[r2SCAN + spin-orbit coupling] Cs₃NaPt₂(CN)₈·3H₂O (C2/c): r2SCAN gap with the coupling = 2.21 eV
[r2SCAN + spin-orbit coupling] C14H15NO3 (P21): r2SCAN gap with the coupling = 4.06 eV
[r2SCAN + spin-orbit coupling] Na₂LiPaS₄ (P2/m): r2SCAN gap with the coupling = 1.63 eV
[r2SCAN + spin-orbit coupling] Sr₂P₄O₁₂·6H₂O (P1̄): r2SCAN gap with the coupling = 6.18 eV
[r2SCAN + spin-orbit coupling] C₁₂H₆N₄ (P2₁/c): r2SCAN gap with the coupling = 3.42 eV
[r2SCAN + spin-orbit coupling] Ba₆TeSe₅ (C2/m): r2SCAN gap with the coupling = 2.07 eV
[r2SCAN + spin-orbit coupling] RbBaTaS₄ (Pnma): r2SCAN gap with the coupling = 2.77 eV
[r2SCAN + spin-orbit coupling] Na₃SbO(PO₄)₂ (P2₁2₁2₁): r2SCAN gap with the coupling = 3.71 eV
[r2SCAN + spin-orbit coupling] Tl₂BiScTe₄ (P2/m): r2SCAN gap with the coupling = 0.00 eV
[r2SCAN + spin-orbit coupling] C₄H₁₄Cl₄HgN₂ (P2₁/c): r2SCAN gap with the coupling = 2.57 eV
[r2SCAN + spin-orbit coupling] CuGa₃As₂Se₂ (P4̄m2): r2SCAN gap with the coupling = 0.26 eV
[r2SCAN + spin-orbit coupling] CaLu2O4 (Cmcm): r2SCAN gap with the coupling = 3.35 eV
[r2SCAN + spin-orbit coupling] Tl2LaBiSe4 (P2/m): r2SCAN gap with the coupling = 0.18 eV
[r2SCAN + spin-orbit coupling] KNbOBr₄ (C2): r2SCAN gap with the coupling = 2.02 eV
[r2SCAN + spin-orbit coupling] LiTaN₂ (C2/c): r2SCAN gap with the coupling = 1.11 eV
[r2SCAN + spin-orbit coupling] C9H11ClN2O (P-1): r2SCAN gap with the coupling = 2.99 eV
[r2SCAN + spin-orbit coupling] zircon-type YVO₄: r2SCAN gap with the coupling = 3.34 eV; vs lab value: band gap 3.8 eV (zircon, single crystal, optical absorption and reflectance)
[r2SCAN + spin-orbit coupling] CaCO₃·H₂O (P3₁): r2SCAN gap with the coupling = 6.16 eV
[r2SCAN + spin-orbit coupling] TlInThCl6 (P-31c): r2SCAN gap with the coupling = 3.59 eV
[r2SCAN + spin-orbit coupling] C26H28N6 (P-1): r2SCAN gap with the coupling = 3.44 eV
[r2SCAN + spin-orbit coupling] Sr₃Te₂Se (P3̄m1): r2SCAN gap with the coupling = 1.88 eV
[r2SCAN + spin-orbit coupling] ordered Ga₀.₅Al₀.₅Te (P6̄m2): r2SCAN gap with the coupling = 0.76 eV
[r2SCAN + spin-orbit coupling] TlAg2AsO4 (I-42m): r2SCAN gap with the coupling = 1.89 eV
[r2SCAN + spin-orbit coupling] YScUO₆ (P3̄1c): r2SCAN gap with the coupling = 2.11 eV
[r2SCAN + spin-orbit coupling] C3H5N9O3 (P21): r2SCAN gap with the coupling = 3.57 eV
[r2SCAN + spin-orbit coupling] LiTlZrSe₃ (P2₁/m): r2SCAN gap with the coupling = 1.00 eV
[r2SCAN + spin-orbit coupling] AuCl (P4₂/ncm): r2SCAN gap with the coupling = 2.06 eV
[r2SCAN + spin-orbit coupling] AuCN (P6mm): r2SCAN gap with the coupling = 0.90 eV
[r2SCAN + spin-orbit coupling] Rb2Ni2PtS4 (Fmmm): r2SCAN gap with the coupling = 1.17 eV
[r2SCAN + spin-orbit coupling] chondrodite (Mg₅Si₂O₈F₂): r2SCAN gap with the coupling = 5.97 eV
[r2SCAN + spin-orbit coupling] Ga₂Te₃ (C2/m): r2SCAN gap with the coupling = 0.41 eV; vs lab value: Ga2Te3 (defect zincblende, F-43m): band gap 1.35 eV
[r2SCAN + spin-orbit coupling] TiO(SO₄) (C2/c): r2SCAN gap with the coupling = 3.08 eV